Computed values

With DFT (r2SCAN), we obtain for Li3In2 (space group R-3m) a 300 K resistivity of 8-nm-wide square nanowires calculated with the r²SCAN functional of 27.5 uOhm cm.
Calculations on MgPbF4 (space group Cmc21, orthorhombic) with DFT (r2SCAN) yield a calculated density of 6.29 g/cc, an energy above the lowest-energy combination of other phases of 7 meV/atom and a cohesive energy (E_coh) of 4.53 eV atom⁻¹.
Calculations on HgNa (space group I4/mmm, tetragonal) with DFT (PBEsol) yield a cell volume per atom of 25 Å3/atom. In the lab, HgNa (Cmcm) shows a volume of 25.26 Å³/atom (diffraction).
Calculations on ReB2-type WB2 with DFT (r2SCAN) yield a calculated density of 11.91 g/cc, an energy above the lowest-energy combination of other phases of -37 meV/atom and a total density of states (TDOS) at E_F of 0.10 per eV per atom. In experiments on WB2 (hexagonal), the density is 12.75 g/cm³.
Calculations on Ir3Sc2Th5 (space group P4/mbm, tetragonal) with DFT (r2SCAN) yield a magnetic moment of 0.0 μ_B/atom.
With hybrid DFT (HSE06), we obtain for Rb4Sr2Sb2O (space group I4/mmm) a computed VBM–CBM gap of 1.3 eV.
With DFT (r2SCAN), we obtain for BiAgRb2Br6 (space group I4/m, tetragonal) an optical dielectric constant of 4.36.
Calculations on LiGe (space group I41/amd, tetragonal) with DFT (r2SCAN) yield a highest zone-centre vibrational wavenumber excluding the longitudinal-optical (LO) shift of 380 cm-1, a frequency of the lowest-lying optical mode of 61 cm-1 and a r.m.s. frequency √⟨ω²⟩ of the vibrational modes of 235 cm-1.
Calculations on K2N4O3 (space group Amm2, orthorhombic) with DFT (r2SCAN) (remark: without LO-TO splitting) yield a top zone-centre optical mode of 2142 cm-1.
Calculations on InGeP (space group Imm2) with DFT (r2SCAN) yield a cell volume per atom of 25 Å3/atom.
With HSE06, on the structure from r2SCAN, of the electrons alone, we obtain for calcite LuBO3 (space group R-3c) a HSE06 refractive index of 1.765 and an optical birefringence from the HSE06 hybrid functional of 0.079.
Calculations on BeRh2H2 (space group I4/mmm, tetragonal) (element: H) with PBEsol, harmonic yield a PBEsol rms displacement of H along one axis at 298 K of 0.190 angstrom.
Calculations on BeNaSb (space group P63/mmc, hexagonal) with r2SCAN+rVV10 (remark: without LO-TO splitting) yield a top zone-centre optical mode of 534 cm-1.
Calculations on inverse spinel In2MgS4 (space group Imma, orthorhombic) with G0W0 with spin-orbit coupling yield a computed VBM–CBM gap of 2.4 eV.
With DFT (r2SCAN), we obtain for NH4La(SO4)2 (space group P21/m) a calculated density of 3.26 g/cc, an energy above the lowest-energy combination of other phases of -15 meV/atom and a cohesive energy (E_coh) of 4.59 eV atom⁻¹.
With DFT (r2SCAN), we obtain for AgNaF4 (space group I4/mcm, tetragonal) an ε(0) of 5.